Simulation summary

crystal, space group, functional, formation energy [eV/atom], measured
L12 Pt3Ga, Pm-3m, PET-MAD-S 1.6 (machine-learned potential), -0.5, "formation enthalpy = -165 kJ/mol, or -0.428 eV/atom (powder, direct synthesis calorimetry at 1373 K)"
Ti2Rh, I4/mmm, PET-MAD-S 1.6 (machine-learned potential), -0.7, -